Calculations on Mg6(NO3)(OH)7F4 (space group No. 4) with r2SCAN+rVV10 yield a modulus of rigidity (G) of 26 GPa and a Young's modulus of 67 GPa.
Calculations on rhombohedral KIO3 (space group R3m) with r2SCAN yield a modulus of rigidity (G) of 14.8 GPa and a Young's modulus of 37.5 GPa.
Calculations on Pd3SnO8 (space group No. 6) with r2SCAN yield an E_f of -0.77 eV per atom.
With r2SCAN, we obtain for Ba6O5 (space group P4/mmm) a width of the transparency window above the lowest plasmon of 0.00 eV, a width of the spectral range with hyperbolic behavior of 0.00 eV, a chroma C* of 16, a L* colour parameter of 40, a colour coordinate a* of 13 and a b* component in CIE L*a*b* color space of 8.
With r2SCAN+rVV10, we obtain for CuAuHg (space group F-43m) a volumetric mass density of 13.80 g/cm³, a formation energy with respect to competing phases of 159 meV/atom, an E_coh per atom of 2.77 eV per atom and a D(E_F) of 0.30 per eV per atom.
Calculations on CuRhO2 (space group No. 194) with r2SCAN+U, at 300 K with vibrations yield a r2SCAN+U volume at 300 K including vibrational effects of 11.83 Å³ per atom. Experimentally, CuRhO2 (R-3m) has a volume of 11.71 Å³/atom (diffraction).
With G0W0 with spin-orbit coupling, we obtain for BaSr2O2(O2) (space group I4/mmm) a calculated bandgap energy of 4.24 eV.
With r2SCAN with independent particles and HSE06's gap, we obtain for WSe2 (tungsten diselenide) (space group No. 194) a variation of the optical absorption onset with polarisation of 0.29 eV, a high-frequency dielectric constant ε_∞ in the independent-particle approximation of 12.56, a photovoltaic efficiency limit for an absorber thickness of 500 nm of 9.6 % and an α at λ = 589 nm of 0.00 per μm.
Calculations on K2Cu3Se3 (space group No. 193) with r2SCAN+rVV10 yield a 633 nm reflectivity contrast between light polarizations of 11 points.
Calculations on the (01-11) surface plane of ScInGa2S6 (space group No. 144) with r2SCAN yield a γ_surf of 0.46 J m⁻².
With r2SCAN+rVV10, we obtain for the (001) surface plane of Cs3AsTe3 (space group No. 11) an ionisation energy of 3.50 eV.
With r2SCAN+rVV10, we obtain for ordered Ga0.2Al0.8Sb (space group No. 44) a bulk modulus of 57 GPa.
With r2SCAN, we obtain for BeP2N4 (beryllium phosphorus nitride) (space group No. 122) an E_f of -0.72 eV per atom.
With r2SCAN, we obtain for ZnAlON (space group Pca21) a volumetric mass density of 4.61 g/cm³, a formation energy with respect to competing phases of 9 meV/atom and an E_coh per atom of 4.86 eV per atom.
With r2SCAN, we obtain for the (010) surface plane of BeGeN2 (space group No. 26) an ionisation energy of 6.44 eV.
With r2SCAN, we obtain for ZnBe31O32 (space group No. 119) (temperature: 300) a κ_ph ∥ c (300 K, BTE, r2SCAN) of 110.44 W/m-K.